{"formula": "triclinic Ag3TeS", "sg": "P-1, #2", "xc": "DFT-HSE06", "calculated band gap [eV]": 0.0}
{"formula": "rhombohedral CdIn4As4Se", "sg": "R3m, #160", "xc": "DFT-r2SCAN", "net moment [μB per atom]": 0.0}
{"formula": "orthorhombic SrCu4Ag (201) surface", "sg": "Cmmm, #65", "xc": "DFT-r2SCAN", "surface energy [J/m²]": 1.1}
{"formula": "tetragonal ordered Mg1.5Hg0.5Ag", "sg": "P4/mmm, #123", "xc": "r²SCAN+rVV10", "volume [Å³ per atom]": 19}
{"formula": "Zr6Nb6C11", "sg": "C2/m", "case": "(22-1) surface", "xc": "DFT-r2SCAN", "work function [eV]": 3.2}
{"formula": "tetragonal La2ZnO4", "sg": "P42/ncm, #138", "case": "ion: H, by: interstitial, directions: 1", "xc": "r²SCAN (on a learned potential's structures, which DFT didn't relax again where its forces were small, with any size correction from that potential's own relaxations)", "remark": "here with no correction for the supercell's size", "migration barrier for interstitial H along the easiest path [eV]": 0.685}
{"formula": "tetragonal Sc3In2Ga", "sg": "P4/mmm, #123", "xc": "DFT-r2SCAN", "elongation of the equilibrium shape": 1.18, "flatness of the equilibrium shape": 1, "mean surface energy of the equilibrium shape [J/m²]": 1.135, "formation energy of a 5 nm particle [eV per atom]": -0.384, "sphericity of the equilibrium shape": 0.91}
{"formula": "orthorhombic Sr3Ag2In3", "sg": "Cmcm, #63", "xc": "DFT-r2SCAN", "net moment [μB per atom]": 0.0}
{"formula": "Ag3VO4", "sg": "I-42m", "xc": "r²SCAN+rVV10", "density [g/cm³]": 6.11, "energy above competing phases [meV/atom]": 46, "cohesive energy [eV/atom]": 4.46}
{"formula": "hexagonal SrPd6Ga4", "sg": "P-6m2, #187", "xc": "r²SCAN+rVV10", "bulk modulus [GPa]": 135}
{"formula": "tetragonal CuHgTe2 (100) surface", "sg": "I-42d, #122", "xc": "r²SCAN+rVV10", "work function [eV]": 5.0}
{"formula": "CaMg2Rh", "sg": "Pnma", "case": "(101) surface", "xc": "DFT-r2SCAN", "work function [eV]": 2.5}
{"formula": "Ti5Si4", "sg": "P41212", "case": "(302) surface", "xc": "DFT-r2SCAN", "surface energy [J/m²]": 2.1}
{"formula": "rhombohedral Nb2Cr2C3", "sg": "R-3m, #166", "xc": "DFT-r2SCAN", "shear modulus [GPa]": 57, "Young's modulus [GPa]": 155}
{"formula": "tetragonal Ta4AlGe (332) surface", "sg": "I422, #97", "xc": "DFT-r2SCAN", "work function [eV]": 4.3}
{"formula": "monoclinic Ni6Zn3In", "sg": "P21/m, #11", "xc": "DFT-PBEsol", "volume [Å³ per atom]": 12}
{"formula": "orthorhombic Pd6Au5Bi (123) surface", "sg": "Immm, #71", "xc": "RPBE", "adsorption energy of H by RPBE [eV]": -0.18}
{"formula": "RhHf7O16", "sg": "P1", "xc": "DFT-r2SCAN", "volume [Å³ per atom]": 11}
{"formula": "monoclinic nickel tungsten oxide", "sg": "P2/c, #13", "xc": "DFT-HSE06", "calculated least direct gap [eV]": 4.20, "density [g/cm³]": 7.94, "energy above competing phases [meV/atom]": -46, "experiment": "NiWO4 (P2/c): smallest direct gap 3.0 eV (nanostructure, UV-Vis-NIR absorbance)"}
{"formula": "rhombohedral ordered Cd0.8Zn0.2O", "sg": "R3m, #160", "case": "K interstitial", "xc": "DFT-r2SCAN", "volume that one added K atom takes up [Å³]": 25.0, "change of the cell's net moment with one K atom added [μB]": 0.00}
{"formula": "tetragonal ordered Cd0.5Zn0.5S (112) surface", "sg": "P-4m2, #115", "xc": "the study of adsorption in HSE06 (starting from r²SCAN+rVV10's structures)", "adsorption energy of CO by HSE06 [eV]": -0.20}
{"formula": "AgBiP2S6", "sg": "P-1", "xc": "DFT-HSE06", "calculated band gap [eV]": 1.9, "experiment": "band gap 1.7 eV (powder, 295 K, diffuse reflectance)"}
{"formula": "rhombohedral V5Al2C3 (10-11) surface", "sg": "R-3m, #166", "xc": "DFT-r2SCAN", "surface energy [J/m²]": 2.5}
{"formula": "ScAl2B6", "sg": "P6/mmm", "xc": "r²SCAN+rVV10", "net moment [μB per atom]": 0.0}